Calculations on YCo₂Cu₃ (P6/mmm, no. 191) with r2SCAN yield a density of 7.76 g/cc, a decomposition energy ΔEd (compound minus competing phases) of 19 meV atom⁻¹, a cohesion energy of 4.35 eV per atom and a total DOS at the Fermi energy of 0.46 per eV per atom.

With r²SCAN+rVV10, we obtain for ScC₃N₅ (P1̄, no. 2) a cell volume per atom of 14 Å3/atom.

With derived from r²SCAN and from the RPA on formation and cohesion (on r²SCAN's orbitals), we obtain for TaO₂F (P3₁21, no. 152) an absolute deviation of the functional's formation energy E_f from the RPA value of 0.14 eV per atom.

Calculations on MgZrSnO₄ (Pnma, no. 62) with r²SCAN+rVV10 yield a density of 5.49 g/cc, a decomposition energy ΔEd (compound minus competing phases) of 188 meV atom⁻¹ and a cohesion energy of 5.96 eV per atom.

With r2SCAN, we obtain for Nb₃O₇ (I4/mmm, no. 139) a density of 4.64 g/cc, a decomposition energy ΔEd (compound minus competing phases) of 15 meV atom⁻¹, a cohesion energy of 6.77 eV per atom and a total DOS at the Fermi energy of 0.23 per eV per atom.

With r²SCAN+rVV10, we obtain for PdScTe₃ (R3̄m, no. 166) a formation enthalpy of -0.9 eV per atom.

With r2SCAN, we obtain for Mg₆ReO₈ (Fm3̄m, no. 225) a formation enthalpy of -2.6 eV per atom.

With r²SCAN+rVV10, we obtain for NaCdInSb₂ (P2/m, no. 10) a total magnetic moment per atom of 0.0 μB/atom.

With r2SCAN, we obtain for V₃O₄ (I4₁/amd, no. 141) a cell volume per atom of 11 Å3/atom.

With r²SCAN+U, we obtain for BaFe₂TiO₆ (R3m, no. 160) a cell volume per atom of 12 Å3/atom.

With r2SCAN, we obtain for the Rh₂BeAl(110) surface (P4/mmm, no. 123) a vacuum work function of 4.8 eV.

Calculations on TaIrSi (Pnma, no. 62) with r²SCAN+rVV10 yield a cell volume per atom of 15 Å3/atom. As measured, it has a volume of 14.64 Å³/atom (diffraction).

With r²SCAN+U, we obtain for Fe8Ti3O18 (C2/m) a formation enthalpy of -2.1 eV per atom.

Calculations on MgSc₂GaZrN₅ (P3m1, no. 156) with HSE06 yield a calculated band gap of 1.8 eV.

With r²SCAN+U, we obtain for the AgFeF₅(001) surface (C2/c, no. 15) (remark: may be polar) a specific surface energy of 0.5 J/m^2.

With r2SCAN, we obtain for Ni₂AlZr₂N₅ (P1̄, no. 2) a largest local moment of 1.42 μB and a magnetisation μ0M of 0.00 T.

Calculations on BaTiS₃ (Cc, no. 9) with r²SCANh yield a cell volume per atom of 24 Å3/atom. Experimentally, BaTiS3 (P63/mmc) has a volume of 22.92 Å³/atom (diffraction).

With r²SCAN+rVV10, we obtain for Ni₂CuC₂ (P3̄m1, no. 164) (remark: the magnetic order is undecided) a total magnetic moment per atom of 0.3 μB/atom.

Calculations on SnS₃ (P1, no. 1) with r²SCAN+rVV10 yield a cell volume per atom of 24 Å3/atom.

Calculations on VTlH (P2₁/m, no. 11) (no spin) with r2SCAN yield a cell volume per atom of 14 Å3/atom.

With r²SCAN+rVV10, we obtain for ZnMn2SiS5 (Cmm2) a calculated direct band gap of 2.68 eV.

With r2SCAN, we obtain for Ag₃VO₄ (R3m, no. 160) a cell volume per atom of 15 Å3/atom. In experiments on Ag3VO4 (C2/c), the volume is 14.58 Å³/atom (100 K, diffraction).

Calculations on FeNiAl₂ (Fm3̄m, no. 225) with r2SCAN yield a largest local moment of 1.50 μB, a magnetisation μ0M of 0.00 T, an absolute spin polarisation at the Fermi level of 0.00 % and an energy change from FM to the most stable non-FM ordering of -107 meV per magnetic atom.

Calculations on the ZrNb₃Fe₆Ga₂(011̄3) surface (P3m1, no. 156) with r2SCAN yield a specific surface energy of 2.4 J/m^2.

With r2SCAN, we obtain for CaMgO₂ (P4/n, no. 85) a cell volume per atom of 12 Å3/atom.

With r²SCAN+rVV10, we obtain for MnPt₂AsF₃ (P1̄, no. 2) (remark: the magnetic order is undecided) a total magnetic moment per atom of 0.6 μB/atom.

Calculations on LiFeO₂ (P4₁2₁2, no. 92) with r²SCAN+U yield a total magnetic moment per atom of 0.0 μB/atom.

With r²SCAN+rVV10, we obtain for La₂Ni₂Se₅ (C2, no. 5) a density of 6.78 g/cc, a decomposition energy ΔEd (compound minus competing phases) of 134 meV atom⁻¹, a cohesion energy of 4.87 eV per atom and a total DOS at the Fermi energy of 0.33 per eV per atom.

Calculations on Al2TeS5 (P3m1) with r²SCAN+rVV10 yield a total magnetic moment per atom of 0.0 μB/atom.

Calculations on LaGaWO₆ (R3, no. 146) with r2SCAN yield a calculated direct band gap of 3.26 eV.

Calculations on NiHfS₃ (Pnma, no. 62) with r²SCAN+rVV10 yield a calculated direct band gap of 1.07 eV.

With r2SCAN, we obtain for InNbO₃ (Pm3̄m, no. 221) a formation enthalpy of -2.1 eV per atom.